Calculated properties

DFT (r2SCAN) gives a neutral titanium-on-zirconium antisite defect in ordered SrZr0.5Ti0.5O3 (C2/m) (40-atom simulation cell) a calculated widest gap in the density of states around E_F of 2.680 eV and a calculated E_gap (HOMO-LUMO) of 2.680 eV.

mBEEF gives Mg2MnPd3 (P-3m1) (remark: not the ground state) an average DOS within approximately ±0.4 eV of the Fermi level of 0.402 states/eV per atom, a near-E_F spin polarization of -15.70 % and a largest local spin magnetic moment μ_spin of 4.216 Bohr magnetons.

DFT (r2SCAN) gives Ta3Mo3C4 (P4mm) an average volume per atom of 12.2 Å3/atom.

rev-vdW-DF2 gives HfTi2Te6 (P-31m) a formation energy from the elements of -0.74 eV atom⁻¹.

optB86b-vdW predicts that a (110)-oriented film of Sr2CaMg3 (~9 Å thick, indexed on the ordered crystal's axes, outermost Ca replaced by Ba) has an average DOS within approximately ±0.2 eV of the Fermi level of 1.181 states/eV per atom.

MACE-MPA-0 (machine-learned potential) gives strontium at the lanthanum position (3-fold site) in La5Pt2Sn (Fmmm) (1 in every 20 substituted) an energy of substitution of 0.29 eV.

DFT-LDA predicts that aluminum at the zinc position (site 1 of 2) in MgZn2Te3 (P2_1) (1 in every 8 substituted) (remark: doubtful: it includes the strain energy of another functional's geometry) has an energy of substitution of 0.95 eV.

DFT-LDA predicts that FeCoPt3Ni4 (Cm) has a magnetic moment per atom of 0.90 μB per atom.

As measured, PbSe (Fm-3m) has a formation enthalpy of -102.93 kJ/mol, or -0.5334 eV/atom. BLYP gives lead selenide (PbSe) (P6_3/mmc) (remark: doubtful: it includes the strain energy of another functional's geometry) a formation energy from the elements of -0.55 eV atom⁻¹.

r2SCAN+rVV10 predicts that the (101) surface of TiVGe (P4/nmm) (9.5 Å film) has a specific surface energy of 3.05 J/m².

rMGGAC predicts that ordered Rb0.5Cs0.5Au2As0.5P0.5 (F222) has a median photon energy of the optical transitions of 3.100 eV.

DFT (PBEsol) gives antimony at the zinc position (site 4 of 5) in CdZn5Te6 (P3m1) (1 in every 15 substituted) (remark: doubtful: two programs disagree under PBEsol) a net spin magnetic moment per cell of 0.106 Bohr magnetons.

hybrid DFT (HSE06) predicts that In substituting for Al in Nb2WAlC2 (P63mc) (1 in 8) has an average DOS within approximately ±0.4 eV of the Fermi level of 0.320 states/eV per atom.

DFT (r2SCAN) predicts that a neutral magnesium-on-zinc antisite defect in MgIrZn (C2/m) (36-atom simulation cell) has a mean radial displacement of the defect's first coordination shell (positive outward) of 0.048 Å and a maximum host-atom displacement of 0.070 Å.

DFT (r2SCAN) gives a neutral Te interstitial in CdZn4Te5 (I-4) (30-atom cell, from the pure elements) an energy of formation of 2.48 eV.

DFT (PBEsol) predicts that the (100) surface of LaFeGe3 (I4mm) (t_film = 8.6 Å) has an average DOS within approximately ±0.2 eV of the Fermi level of 0.688 states/eV per atom, a near-E_F spin polarization of -37.99 % and a largest local spin magnetic moment μ_spin of 1.962 Bohr magnetons.

MS-B86bl gives V substituting for W (next to 1 S and 5 Se) in TaW3S3Se5 (P1) (1 in 6) (remark: doubtful: it includes the strain energy of another functional's geometry) an energy of substitution of -0.25 eV.

DD-RSH-CAM predicts that ordered Mg0.25Cd0.125Zn0.625O (P3m1) has a calculated widest gap in the density of states around E_F of 2.990 eV and a calculated E_gap (HOMO-LUMO) of 2.990 eV.

DFT (PBEsol) gives the (100) surface of Zr2Sn (P4/nmm) (t_film = 4.1 Å) a specific surface energy of 1.77 J/m².

hybrid DFT (HSE06) predicts that a (001)-oriented film of Rh3Ni4 (film thickness ~12 Å, {100}-oriented with respect to the parent cubic axes, Co in place of the outermost Rh) has an average DOS within approximately ±0.2 eV of the Fermi level of 0.276 states/eV per atom, a near-E_F spin polarization of -13.57 % and a largest local spin magnetic moment μ_spin of 1.991 Bohr magnetons.

PET-OMat-S (machine-learned potential) gives the (100) surface of Bi2O2S (Pnnm) (5.7 Å film) a specific surface energy of 0.44 J/m².

EAM (force field) predicts that Ti6CoNi2Pd3 (Cmmm) (remark: doubtful: it relaxed to a cell whose proportions differ from the given one's by over 8%) has an incompressibility of 127 GPa.

r2SCAN+SOC predicts that the (110) surface of Ta5VMo4 (P4/mmm) (t_film = 6.8 Å) (remark: doubtful: it includes the strain energy of another functional's geometry) has a specific surface energy of 2.89 J/m².

DFT (PBEsol) gives the (100) surface of CaMgTaN3 (P21/m) (11.5 Å film) a VBM depth below vacuum of 2.75 eV.

DFT (PBEsol) predicts that ordered InGa3As0.5P0.5Bi3 (Imm2) has a formation energy from the elements of 0.01 eV atom⁻¹.

DFT (r2SCAN) predicts that a neutral chlorine interstitial in sodium manganese trichloride (NaMnCl3) (R-3) (30-atom simulation cell) has a maximum host-atom displacement of 1.320 Å.

DFT (PBEsol) predicts that the (100) surface of Co2Pd2Ni5 (C2/m) (10.2 Å film) has an average nearest-neighbour interatomic distance of 2.416 Å, a film thickness measured between the outermost atomic centers of 9.465 Å and a shortest interatomic distance of 2.334 Å.

In the lab, CdI2 (P63mc) shows a smallest direct gap of 3.8 eV (at an unstated temperature, by optical reflectivity, on a single crystal). r2SCAN+D3(BJ) gives 12H polytype of cadmium iodide (P-3m1) a calculated smallest direct gap of 2.839 eV.

r2SCAN+rVV10+SOC gives the (11-20) surface of LaPdSi (P6_3/mmc) (t_film = 4.2 Å) an electron work function of 3.67 eV.

hybrid DFT (HSE06) predicts that InAl5N3As3 (Cm) has a calculated widest gap in the density of states around E_F of 0.422 eV and a calculated E_gap (HOMO-LUMO) of 0.422 eV.

DFT (PBEsol) predicts that the (110) surface of Sc5Pd4Al (P4/mmm) (t_film = 7.0 Å) has a specific surface energy of 1.37 J/m².

TASK gives a neutral selenium vacancy (site 1 of 3) in ordered HfS1.25Se0.75 (P3m1) (36-atom simulation cell) a net spin magnetic moment per cell of 1.935 Bohr magnetons and a largest local spin magnetic moment μ_spin of 0.439 Bohr magnetons.